Simulation summary

- Rh3Pt2Ge3 (Pbam), no spin: DFT (r2SCAN) mean atomic volume 15 Å³/atom
- IrFeLaO₆ (P312, #149): r²SCAN+U mean atomic volume 13 Å³/atom
- Ca2CuMnO5 (Pmmm): r²SCAN+U mean atomic volume 11 Å³/atom
- ZnCdBa₄P₄ (P2₁, #4): r²SCAN+rVV10 mean atomic volume 29 Å³/atom
- FeYLiH₆ (F4̄3m, #216): DFT (r2SCAN) mean atomic volume 8 Å³/atom
- IrNi₅Co (Cmcm, #63): DFT (r2SCAN) mean atomic volume 11 Å³/atom
- MgSO₃·5H₂O (P1, #1), spin-unpolarized: r²SCAN+rVV10 mean atomic volume 8 Å³/atom
- Cs2AgCuO2 (Fmmm): DFT (r2SCAN) mean atomic volume 26 Å³/atom
- AlSr₂LiO₄ (Cmc2₁, #36): DFT-PBE mean atomic volume 14 Å³/atom
- CALYO (I4mm, #107): DFT-PBE mean atomic volume 11 Å³/atom
- Pd₅Ba (P6/mmm, #191): DFT-PBE mean atomic volume 20 Å³/atom
- YLiOTe (P4/nmm, #129): r²SCANh mean atomic volume 19 Å³/atom
- Bi₃MnSr₅O (P4/nmm, #129): DFT (r2SCAN) mean atomic volume 31 Å³/atom
- HS₂O₄Cl₃ (P1, #1): r²SCAN+D4 mean atomic volume 18 Å³/atom
- KSc(SO4)2 (C2): PBE0 mean atomic volume 17 Å³/atom
- Rh₂LaB₂ (Fddd, #70): DFT (r2SCAN) mean atomic volume 15 Å³/atom
- Rb2PdBr4 (Cmce): r²SCAN+rVV10 mean atomic volume 33 Å³/atom
- InHg₃RbCs (R3m, #160): DFT (r2SCAN) mean atomic volume 34 Å³/atom
- Cd₅S₄Cl₂ (Cm, #8): r²SCAN+rVV10 mean atomic volume 26 Å³/atom
- V₃B₂O₆ (Pnnm, #58): DFT (r2SCAN) mean atomic volume 10 Å³/atom
- Cu₃Ni₃Co₈ (P4/mmm, #123): DFT (r2SCAN) mean atomic volume 11 Å³/atom
- YKSiS₄ (P2₁, #4): DFT (r2SCAN) mean atomic volume 25 Å³/atom
- SnMgSr (Pnma, #62): DFT (r2SCAN) mean atomic volume 30 Å³/atom; vs experiment: volume = 29.35 Å³/atom (diffraction)
- AlSc₃N₄ (Cmmm, #65): DFT (r2SCAN) mean atomic volume 11 Å³/atom
- barium titanium borate (R3̄c, #167): r²SCAN+rVV10 mean atomic volume 12 Å³/atom; vs experiment: BaTi(BO3)2 (R-3): volume = 11.92 Å³/atom (diffraction)
- GdPdPt4 (F-43m): DFT (r2SCAN) mean atomic volume 18 Å³/atom
- Rh₂YB₂C (I4/mmm, #139): DFT (r2SCAN) mean atomic volume 12 Å³/atom
- BeCN2 (Cmm2): DFT (r2SCAN) mean atomic volume 10 Å³/atom
- KHgP (P63/mmc): DFT (r2SCAN) mean atomic volume 28 Å³/atom
- Sc₄AsP₂ (C2/c, #15): DFT (r2SCAN) mean atomic volume 21 Å³/atom
- TiHoO₃Cl (C2/m, #12): r²SCAN+rVV10 mean atomic volume 15 Å³/atom
- ScCsI₃ (P6₃/mmc, #194): rev-vdW-DF2 mean atomic volume 39 Å³/atom